First-principles data

[PET-OMat-S (machine-learned potential)] Nb2VW in Fm-3m, (110) surface, 9.0 Å film: surface energy = 2.3 J/m²
[vdW-DF3-opt2] ordered CdS0.5Se0.5 in #122: calculated energy band gap = 0.6 eV
[GGA-PBEsol] MgLaZn2In in #119, neutral Mg-on-Zn antisite, 25-atom supercell: DOS within ~0.4 eV of EF = 0.581 states/eV per atom
[r²SCAN] Ag3NO3Se in #161, Mn at the Ag position, substitution level 1/12: energy of substitution = -1.4 eV
[HSE] Co7Al in #225, Rh at the Co position (next to 12 Co), substitution level 1/28 (remark: doubtful: it includes the strain energy of another functional's geometry): energy of substitution = -0.3 eV
[r²SCAN] Be8PO7 in #9, pair in the middle configuration: minimum P–P separation = 3.910 angstrom
[WC] HgPF6Br, sheet (remark: doubtful): E_vac − E_VBM = 9.4 eV
[SCAN] Mg2Ge in P31m: DOS within ~0.4 eV of EF = 0.212 states/eV per atom
[SevenNet-0 (machine-learned potential)] Au3Ag5 in I-4m2: volume per atom = 18 Å³/atom
[r2SCAN+rVV10] Cd2OTe in #122, (1 1 0)-oriented surface, film 4.1 angstroms in thickness: calculated minimum direct band gap = 2.235 eV
[GGA-PBEsol] Ag4Cu in #47, (1 1 0)-oriented surface, film 6.8 angstroms in thickness: workfunction = 4.6 eV
[GGA-PBEsol] Ba3Mg4Au4 in #71: DOS within ~0.4 eV of EF = 0.544 states/eV per atom
[optB88-vdW] Ti12Al2SnPb in #156 (remark: doubtful: it includes the strain energy of another functional's geometry): ΔH_mix relative to Ti6AlSn (P-3m1) and Ti6AlPb (P-3m1) = 0.427 meV per atom
[r²SCAN] Cd2SnSiAs4 in #82, (1 0 0)-oriented surface, film 14.9 angstroms in thickness: surface energy = 0.7 J/m²
[HLE17] NbBr2I2 in #71, Te at the I position (site 1 of 2), substitution level 1/16: total spin moment ms of the cell = 0.990 Bohr magnetons, maximum local spin moment = 0.544 Bohr magnetons
[WC] La2Au3Ga5 in P-4m2, neutral La-on-Ga antisite (site 1 of 4), 30-atom cell: DOS within ~0.4 eV of EF = 0.456 states/eV per atom
[HSE] Au4CuInSn6 in #146: DOS within ~0.4 eV of EF = 0.342 states/eV per atom
[GGA-PBEsol] MnIr4 in #87 (remark: not the ground state): C13 = 208.3 GPa, C33 = 493.3 GPa, C44 = 255.6 GPa, maximum local spin moment = 2.086 Bohr magnetons, Poisson's ratio from the Hill-averaged bulk and shear moduli = 0.222, polycrystalline P-wave velocity = 5.376 km/s
[HSE] Nb3S4 in #176, Fe at the Nb position, 8.33% Fe substitution: total spin moment ms of the cell = 3.272 Bohr magnetons, maximum local spin moment = 3.270 Bohr magnetons
[r²SCAN] HfCo6Ge4Si2 in #149, Zn at the Ge position (site 1 of 3), substitution level 1/12 (remark: doubtful: the cells may differ in a second way, such as a distortion that only some of them made, so their differences needn't come from the stated change): DOS within ~0.4 eV of EF = 0.516 states/eV per atom
[OFR2] Ca2Sb2O2Se3 in #12: enthalpy of formation = -1.6 eV per atom
[GGA-PBEsol] SrPd3Au2 in #191, La at the Sr position, substitution level 1/6: DOS within ~0.4 eV of EF = 0.556 states/eV per atom
[r2SCAN+rVV10] AgZnPO4 in #82: CBM effective mass = 0.43 mₑ
[r²SCAN] SnGe in Pmma, (001) surface, 6.2 Å film, hydrogen-capped: E_vac − E_VBM = 5.1 eV
[GGA-PBEsol] GeSi5 in #155, (10-11)-oriented surface, slab thickness 11.1 Å, H-passivated: surface energy γ relative to the bulk crystal and gas-phase H2 = 0.298 J/m²
[r²SCAN] CaAl2O4 in #11, K at the Ca position, substitution level 1/4: unit-cell parameter a = 5.587 angstrom, b-axis lattice constant = 3.753 angstrom, c-axis lattice parameter = 7.218 angstrom, mean dopant-site bond length (CN = 7) = 2.567 angstrom, relative change in mean atomic volume = 2.535 %
[MGGAC] CsRbO in R3m: CBM effective mass = 0.47 mₑ
[r²SCAN] GaAl2Sb3 in #9, Hg at the Ga position, substitution level 1/6: unit-cell parameter a = 7.557 angstrom, b-axis lattice constant = 13.12 angstrom, c-axis lattice parameter = 7.566 angstrom, mean dopant-site bond length (CN = 4) = 2.770 angstrom, relative change in mean atomic volume = 0.781 %
[GGA-PBEsol] WFe2Ni in #119: unit-cell parameter a = 3.612 angstrom, c-axis lattice parameter = 7.125 angstrom
[r²SCAN] Au3Bi5Sb in #157, (10-10)-oriented surface, film 17.6 angstroms in thickness: DOS within ~0.2 eV of EF = 0.474 states/eV per atom
[HSE] AgSbS2 in #99, (1 0 0)-oriented surface, film 11.0 angstroms in thickness: calculated energy band gap = 1.4 eV; vs experiment: bulk AgSbS2 (miargyrite, monoclinic, Cc): band gap = 1.72 eV (powder, diffuse reflectance spectroscopy)
[r2SCAN+rVV10] BaTiBi3 in #194, (10-10)-oriented surface, film 19.5 angstroms in thickness: workfunction = 3.7 eV